Simulation summary

| Formula | Symmetry | Case | Method | Remark | Result | lab value |
|---|---|---|---|---|---|---|
| chromic chloride | - | 2D slab, +1.5% biaxial strain in its plane | LDA | - | largest local magnetic moment (spin contribution) 2.685 μB | - |
| ZrPtSi | F-43m | - | optB88-vdW | - | computed minimum direct band gap 1.835 eV | - |
| LiZnPS4 | I-4 | at 0.5 GPa | GGA-PBEsol | - | V/N 20.5 Å3/atom | LiZnPS4 (I-4) at ambient pressure: volume = 20.96 Å³/atom (diffraction) |
| rhombohedral ordered Sn0.25Ge0.125Si0.625 | R3m | - | PBE0 | - | computed bandgap 1.01 eV | - |
| rhombohedral ordered Ga0.5Al0.5As0.5Sb0.5 | R3m | - | GGA-PBEsol | - | min. optical phonon freq. at Γ (imag. as negative) 48.13 cm-1 | - |
| wurtzite beryllium monosulfide | - | at 5 GPa | GW (G₀W₀@LDA) | - | computed bandgap 5.02 eV | BeS (F-43m) at ambient pressure: band gap = 5.5 eV |
| monoclinic Hf2P3I3 | Pm | - | LDA | - | density of states within about 0.2 eV of the Fermi energy 0.180 states/eV per atom | - |
| tetragonal manganese distannide | I4/mcm | - | revTPSS | - | V/N 18.8 Å3/atom | volume = 19.94 Å³/atom (157 K, diffraction) |
| GeSSe | - | 2D slab, -2.4% uniaxial strain in its plane, at right angles to a shortest lattice vector | r²SCAN | doubtful | VBM depth below vacuum 5.76 eV | - |
| antifluorite sodium monoxide | - | - | GGA-PBE | - | D_calc 2.356 g/cc; mean nearest-neighbour distance 2.421 Å; a-axis lattice constant 5.591 Å; shortest distance between sodium and a neighbouring atom 2.421 Å | density = 2.36 g/cm³, a = 5.55 Å (295 K) |
| monoclinic TiVO4 | P21/c | -0.8% uniaxial strain along [100] | GGA-PBE | - | a-axis lattice constant 5.413 Å; unit-cell edge length b 4.637 Å; unit cell dimension c 5.441 Å; D_calc 4.370 g/cc; mean nearest-neighbour distance 1.924 Å; shortest O nearest-neighbour distance 1.912 Å | - |
| orthorhombic MoReSn2S8 | Pmm2 | +1% uniaxial strain along [001] | rev-vdW-DF2 | - | V/N 20.8 Å3/atom | - |